Al3VN4 (P63/mmc) by r²SCAN → density 4.72 g/cm³, energy above competing phases 149 meV/atom, cohesive energy 5.74 eV/atom
V3Mo2Re4N8 (P-6m2) by r²SCAN → net moment 0.0 μB/atom
monoclinic SnMgAgKO₄ (P2₁/c, #14) by HSE06 → calculated least direct gap 2.98 eV
tetragonal Ga₄Rh₃ (P4/mmm, #123) by BEEF-vdW → density 8.89 g/cm³, states at Fermi level 0.51 per eV per atom
Cs2PbW3O12 (P-3c1) by r²SCAN → energy of a vacancy of O in a face 0.58 eV
trigonal Ta₃Ti₁₇LiC₁₄O₁₀ (0001) surface (P3̄m1, #164) by r²SCAN → surface energy 0.2 J/m2
tetragonal AlInP₂ (P4̄m2, #115) by HSE06 → calculated band gap 2.3 eV; vs lab value: Al0.5In0.5P (alloy, F-43m): smallest direct gap = 2.69 eV (film, 5 K)
monoclinic Sn₂OI₂ (C2/m, #12) by HSE06+D3 → energy of formation -0.8 eV/atom
triclinic Ti₂MgCuO₆ (P1̄, #2) by r2SCAN+U → shear modulus 78 GPa, Young's modulus 201 GPa
hexagonal YGe₃ (P6₃/mcm, #193) by r²SCAN → density 5.55 g/cm³, energy above competing phases 155 meV/atom, cohesive energy 4.30 eV/atom, states at Fermi level 0.25 per eV per atom
orthorhombic Al₃BC (Pnma, #62) by r²SCAN → shear modulus 139 GPa, Young's modulus 319 GPa
rhombohedral Al₁₂Ti (R3̄, #148) by r²SCAN → energy of formation -0.1 eV/atom
cubic IrSb₂ (Pa3̄, #205) by r2SCAN+rVV10 → net moment 0.0 μB/atom
elpasolite LuLiCs₂Cl₆ by r²SCAN → energy of formation -2.4 eV/atom
orthorhombic BiS₂ (Cmc2₁, #36) by vdW-DF-cx → energy of formation -0.3 eV/atom
monoclinic Fe₁₁Li₇O₂₀ (C2/m, #12) by r2SCAN+U → shear modulus 76 GPa, Young's modulus 192 GPa
cubic Ga₇Pd₃ (Im3̄m, #229) by r²SCAN → volume 17 Å³/atom
tetragonal SnPbAu₆ (P4/nmm, #129) by r2SCAN+rVV10 → energy of formation 0.0 eV/atom
orthorhombic Cd₈K₁₆OTe₁₅ (010) surface (Pmn2₁, #31) by r²SCAN (remark: on (010), next to K and O) → barrier to splitting gaseous H2 in r2SCAN 0.01 eV, barrier to splitting adsorbed H2 in r2SCAN 0.14 eV, transition-state energy for splitting H2 in r2SCAN 0.01 eV, energy of H2's fragments side by side in r2SCAN -0.17 eV
monoclinic InBe₈Mg₇S₁₆ (P2, #3) by r2SCANh → calculated band gap 1.4 eV
tetragonal ZnIr₃Sc₄Ba (P4/nmm, #129) by PBEsol → net moment 0.0 μB/atom
hexagonal TaSi₂ (112̄1) surface, slab: large by r²SCAN → adsorption energy of H by r2SCAN -0.33 eV, adsorption energy of S by r2SCAN -2.02 eV, adsorption energy of H less that of S by r2SCAN 1.69 eV
monoclinic Hf₉Y₂₀N₃₂ (Cm, #8) by HSE06 → calculated band gap 1.3 eV
monoclinic W₂La₅O₁₂ (C2/m, #12) by r2SCAN+U (remark: the magnetic order is undecided) → largest atomic moment 0.19 μB, magnetisation 0.04 T, lead of parallel spins over the best other order 0.0 meV per magnetic atom
Fe4CoAl (P4/mmm), (103) surface by r²SCAN → work function 4.7 eV
orthorhombic Ni₄LaSi (Cmmm, #65) by r²SCAN → volume 14 Å³/atom
rhombohedral HgSbAs (R3m, #160) by r2SCAN+rVV10 → volume 29 Å³/atom
rhombohedral HgAgF₃ (R3c, #161) by r²SCAN → volume 15 Å³/atom
monoclinic GeWO₄ (Cc, #9) by r²SCAN → volume 13 Å³/atom
CaSi2Se5 (Cmce) by HSEsol → net moment 0.0 μB/atom
tetragonal ZrCaGe (P4/nmm, #129) by PBEsol → volume 24 Å³/atom
CaYAlO4 (Pnma), site: Ca by PBEsol, at the ground state's structure → estimated depth of Ce³⁺'s 5d level below the conduction band 0.80 eV